Computed values

rock-salt CaTe (Fm-3m), -2% biaxial strain in the (111) plane
functional: vdW-DF
energy relative to the unstrained cell: 5.675 meV/atom
mean in-plane stress, positive in tension: -1.402 GPa

beta-nickel hydride
functional: LDA
density of states within about 0.2 eV of the Fermi level: 0.386 states/eV per atom
mean Fermi velocity: 4.377 10⁵ m/s

AlB2N2P (P3m1)
functional: r2SCAN
volume: 9.6 Å³/atom

Nb2Mo3 (R-3m)
functional: r2SCAN
volume: 16.5 Å³/atom

PtCoO2 delafossite, biaxial ε∥ = +1.5%, (0001) plane
functional: PBEsol
density of states within about 0.2 eV of the Fermi level: 0.149 states/eV per atom
Drude plasma energy (mean over directions): 4.588 eV
Drude plasma energy (in the basal plane): 5.619 eV
resistivity times mean free path, ρλ (in the basal plane): 14.76 10⁻¹⁶ Ω m²
energy relative to the unstrained cell: 6.178 meV/atom
mean in-plane stress, positive in tension: 6.455 GPa

MoVC2 (R3m)
functional: PBEsol
elastic constant C13: 203.9 GPa
elastic constant C33: 312.2 GPa
elastic constant C44: 50.82 GPa
Drude plasma energy (mean over directions): 4.636 eV
Drude plasma energy (in the basal plane): 4.610 eV
Drude plasma energy (along c): 4.688 eV

pyrite-type rhodium diselenide (Pa-3)
functional: PET-OMAD-S (machine-learned potential)
bulk modulus: 125 GPa

titanium nitride, under uniaxial strain of +2% in the [111] direction
functional: MEAM (force field)
energy relative to the unstrained cell: 5.371 meV/atom
uniaxial stress, positive in tension: 8.999 GPa

potassium auride oxide (Pm-3m), biaxial ε∥ = -1%, (001) plane
functional: PBEsol
bulk modulus: 23 GPa

niggliite (PtSn), under 4 GPa pressure
functional: PET-OMAD-S (machine-learned potential)
shear modulus (Hill average): 48.05 GPa
Young's modulus (Hill average): 130.8 GPa
elastic constant C11: 195.0 GPa
elastic constant C12: 144.6 GPa
elastic constant C13: 108.3 GPa
elastic constant C33: 309.6 GPa

sodium chloride
functional: GLLB-SC
theoretical smallest direct gap: 9.515 eV
experiment: band gap = 8.97 eV

wurtzite AlN (P63mc), +1% biaxial strain in the (0001) plane
functional: PBEsol
electron effective mass: 0.29 m_e

hcp Mg (P63/mmc)
functional: LDA
elastic constant C33: 73.51 GPa
elastic constant C44: 19.90 GPa
Poisson's ratio (Hill average): 0.277
longitudinal speed of sound in a polycrystal: 6.026 km/s
transverse speed of sound in a polycrystal: 3.347 km/s
elastic Debye temperature: 398.3 K
experiment: C33 = 61.7 GPa (experimental value quoted from the AIP Handbook), C44 = 16.4 GPa (hcp, single crystal), Poisson's ratio = 0.28 (hcp), longitudinal speed of sound = 5760 m/s, transverse speed of sound = 3.1 km/s (293 K), Debye temperature = 400 K (low-temperature value)

wurtzite germanium carbide (P63mc), under 3 GPa pressure
functional: TPSS
theoretical band gap: 2.38 eV

TiMoC (P3m1)
functional: PBE
volume: 12.7 Å³/atom

hexagonal lithium peroxide (P63/mmc), biaxial ε∥ = +1.5%, (11-20) plane
functional: AM05
energy relative to the unstrained cell: 1.643 meV/atom
mean in-plane stress, positive in tension: 2.244 GPa

Ta2NbN3 (P-6m2)
functional: PBEsol
elastic constant C33: 844.0 GPa
elastic constant C44: 248.8 GPa
Poisson's ratio (Hill average): 0.217
longitudinal speed of sound in a polycrystal: 7.297 km/s
transverse speed of sound in a polycrystal: 4.387 km/s
elastic Debye temperature: 656.5 K

NaTlO2 (R-3m)
functional: PBEsol
hole mass (harmonic mean over directions): 1.096 m_e

TiLi2Al (Fm-3m)
functional: r2SCAN
volume: 14.7 Å³/atom

LaCo2B2 (I4/mmm), under uniaxial strain of +3% in the [001] direction
functional: PBEsol
lowest optical phonon at the zone centre (negative if imaginary): 118.9 cm⁻¹
resistivity from phonons at 300 K (in the basal plane): 25.20 μΩ cm
resistivity from phonons at 300 K (along c): 17.37 μΩ cm
electron-phonon coupling constant λ: 0.331
electrons' mean free path at 300 K: 6.978 nm
experiment: unstrained LaCo2B2 (I4/mmm): resistivity = 70 μΩ cm (polycrystal, 300 K, DC four-probe)

ScInN2 (P4/mmm), under 6 GPa pressure
functional: HSE06
theoretical smallest direct gap: 2.155 eV

Zr2HfCN2 (I4/mmm), on the lattice of Ti2HfCN2
functional: PBEsol
mean distance to the nearest neighbour: 2.145 Å
mean distance from the Zr site to its 6 nearest neighbours: 2.182 Å

AuIn2 (Fm-3m), under 3 GPa pressure
functional: optB88-vdW
volume: 23.9 Å³/atom
experiment: AuIn2 (Fm-3m) at ambient pressure: volume = 22.91 Å³/atom (diffraction)

carbon (Fd-3m), under 10 GPa pressure
functional: PBEsol
mean lattice thermal conductivity at 300 K: 2586 W/(m K)
mean lattice thermal conductivity at 300 K with a single isotope of each element: 3522 W/(m K)
experiment: C (diamond, Fd-3m) at ambient pressure: thermal conductivity = 19.5 W/(cm K) (300 K)